Simulation summary

Crystal & Space group & Case & Method & Remark & Volume [Å³ per atom] & experiment \\
\hline
TlPbI$_2$Br & Pmmm, #47 & - & PBEsol & - & 41 & - \\
PtCu4Ni2 & P-1 & - & EAM (force field) & - & 11 & - \\
Ba$_2$LaNbO$_6$ & C2/m, #12 & -3% axial strain in the [010] direction & r2SCAN & - & 16 & unstrained Ba2LaNbO6 (C2/m): volume 15.61 Å³/atom (300 K, diffraction) \\
titanium diselenide & R-3m, #166 & - & r2SCAN+D3(BJ) & - & 22 & TiSe2 (P-3m1): volume 21.60 Å³/atom (diffraction) \\
RbPbRhF$_6$ & F-43m, #216 & at a pressure of 4 GPa & LDA & - & 13 & - \\
MoFe$_3$ & Pm-3m, #221 & - & MS-B86bl & - & 12 & - \\
HfZrPdS$_6$ & P1, #1 & -1% (010) biaxial strain & SevenNet-l3i5+D3(BJ) (machine-learned potential) & - & 20 & - \\
Ta$_3$Ni & Pm-3n, #223 & - & AM05 & - & 16 & - \\
C$_6$H$_6$IAs & P2$_1$/m, #11 & - & HSE06+D3 & - & 14 & - \\
HfV2Te4 & Cm & - & MACE-MPA-0 (machine-learned potential) & - & 25 & - \\
Zr$_3$Hf$_2$TiGe$_2$P & Amm2, #38 & Amm2-ordered, unlike-pair fraction 33% & PBEsol & - & 18 & - \\
Cd$_2$Sn$_2$SiO$_8$ & C2/m, #12 & at a pressure of 2.5 GPa & MACE-MPA-0 (machine-learned potential) & - & 13 & - \\
V$_2$Sn$_3$SSe$_9$ & P3m1, #156 & - & rev-vdW-DF2 & - & 23 & - \\
AgInOS & P2$_1$/c, #14 & - & MACE-MPA-0 (machine-learned potential) & doubtful & 21 & - \\
CrPd$_5$P & P4/mmm, #123 & - & PBEsol & - & 14 & - \\
PdAu$_2$In & P3m1, #156 & - & WC & - & 18 & - \\
C$_{22}$H$_{16}$N$_2$ & P2$_1$/c, #14 & - & r2SCAN+D3(BJ) & - & 10 & volume 10.29 Å³/atom (120 K, diffraction) \\
C$_6$N$_{12}$O$_{16}$ & P2$_1$/c, #14 & at a pressure of 1 GPa & r2SCAN+D3(BJ) & - & 11 & C6N12O16 (P21/c) at ambient pressure: volume 12.14 Å³/atom (298 K, diffraction) \\
Zr$_3$Ti$_3$Sn$_2$Ga & P-62m, #189 & - & PBEsol & - & 20 & - \\
carbon dioxide phase III & - & at a pressure of 2 GPa & rev-vdW-DF2 & - & 13 & CO2 (Pa-3) at ambient pressure: volume 14.82 Å³/atom (150 K, diffraction) \\
AgHfNbC & P2/m & - & r2SCAN+SOC & - & 16 & - \\
Li$_4$OBr$_2$ & I4/mmm, #139 & - & PET-OMat-S (machine-learned potential) & - & 15 & - \\
BaLa$_4$Y$_4$ & I4/mmm, #139 & - & PBEsol & - & 34 & - \\
Ta$_2$Co$_3$NiSi$_6$ & R3m, #160 & at a pressure of 6 GPa & r2SCAN & - & 13 & - \\